DFT results

PET-OMat-S+D3(BJ) (machine-learned potential) run on monoclinic zirconium(IV) chloride (P2/c) finished: volume per atom = 27.7 Å³ per atom [experiment: volume = 27.82 Å³/atom (diffraction)]
WC run on tetragonal copper bismuthate (I4/mmm) (remark: doubtful) finished: DOS near EF (about ±0.2 eV) = 0.197 states/eV per atom
PET-MAD-S 1.6 (machine-learned potential) run on CaCuF3 (P2/m) finished: volume per atom = 16.7 Å³ per atom
r2SCAN meta-GGA run on RuSi (P63/mmc) (remark: doubtful: it includes the strain energy of another functional's geometry) finished: relative energy vs. the P213 polymorph = 245.9 meV atom⁻¹